DFT results

| formula | symmetry | system | measured | functional | volume [Å3/atom] |
|---|---|---|---|---|---|
| Al2B3N5 | I-4m2 | at 5 GPa | - | r2SCAN | 7.4 |
| Ga3InS4Te2 | Cm | - | - | optPBE-vdW | 28.2 |
| GaPd | Pm-3m | - | GaPd (P213): volume 14.68 Å³/atom (295 K, diffraction) | MACE-MPA-0 (machine-learned potential) | 15.0 |
| Cu2SiS2Te | Imm2 | at 12 GPa | - | PET-OMat-S+D3(BJ) (machine-learned potential) | 17.4 |
| AgCu8 | I4/mmm | - | - | MACE-MPA-0 (machine-learned potential) | 12.7 |
| Hf3IrAl3Si2 | P-62m | - | - | rVV10 | 16.9 |
| C2MoN4Nb4W | Cm | - | - | PET-MAD-S 1.6 (machine-learned potential) | 10.8 |
| CdMgP4Si2 | I-4 | - | - | LDA | 20.3 |
| Na2O2Zn | I4/mmm | - | - | PET-OMat-S (machine-learned potential) | 14.9 |
| KAlSbH | R3m | - | - | vdW-DF3-opt1 | 25.2 |
| PtS2Se2Zr | Pm | - | - | rVV10 | 22.5 |
| AuBa2 | Fm-3m | - | - | SevenNet-0 (machine-learned potential) | 44.3 |
| dicesium zinc tetrachloride (Cs2ZnCl4) | I4/mmm | - | - | r2SCAN | 31.1 |
| CdSSe2TeZn3 | Pm | - | - | PET-OMat-S+D3(BJ) (machine-learned potential) | 24.6 |
| Nb2NiPt | Cmmm | - | - | r2SCAN | 15.2 |
| BClN2Zn2 | C2/c | - | - | optB88-vdW | 14.2 |
| Al5As2Sb3 | R3m | - | - | HSE06 | 26.7 |
| PtRhVW | Pmmm | - | - | PET-OMat-S (machine-learned potential) | 14.6 |
| FeNb2PtSn2 | I-42d | - | - | PET-OMat-S (machine-learned potential) | 19.2 |
| KS2Sb | C2/c | -1.5% uniaxial strain along [010] | - | r2SCAN | 29.6 |
| Mg2Zn2S3O | Cm | - | - | PBEsol | 18.1 |
| Cu2LiSi | Fm-3m | at 5 GPa | Cu2LiSi (Fm-3m) at ambient pressure: volume 12.04 Å³/atom (diffraction) | PBEsol | 11.1 |
| GeSi3Sn2 | P3m1 | -0.75% biaxial strain in the (0001) plane | - | PBEsol | 24.8 |
| C5H3ClN2O2 | P1 | at 6 GPa | C5H3ClN2O2 (P1) at ambient pressure: volume 11.50 Å³/atom (100 K, diffraction) | SevenNet-0+D3(BJ) (machine-learned potential) | 8.8 |
| AgCuMgSnTe4 | I-4 | +1% uniaxial strain along [001] | - | r2SCAN+D3(BJ)-ATM | 31.3 |
| Ag2Pd3PtS6 | P-3m1 | - | - | HSE06 | 18.9 |
| Mg2Ge | P-62m | - | - | r2SCAN | 19.8 |
| Ca3MgCu2 | P4/mmm | - | - | r2SCAN | 25.1 |
| AgNiY | Imma | - | - | r2SCAN | 18.2 |
| Ag2GeS2Te | Cmc21 | - | - | PET-MAD-S 1.6 (machine-learned potential) | 25.3 |
| F5GaKRb | Pmmm | - | - | PET-MAD-S 1.6 (machine-learned potential) | 17.7 |
| CGeTiZr | P-6m2 | - | - | HSE12s | 14.7 |